Computed values

wurtzite CdTe (space group P63mc) by GGA-PBE → calculated direct gap E_g,dir 0.634 eV; vs experiment: CdTe (P63mc): band gap 1.47 eV (film, UV-Vis absorption)
Ge4P2BrCl, 2D sheet, +6% in-plane uniaxial strain perpendicular to the shortest lattice vector by GGA-PBEsol → energy difference ΔE with respect to the unstrained lattice 7.646 meV per atom, 2D uniaxial stress σ (positive in tension) 2.065 N/m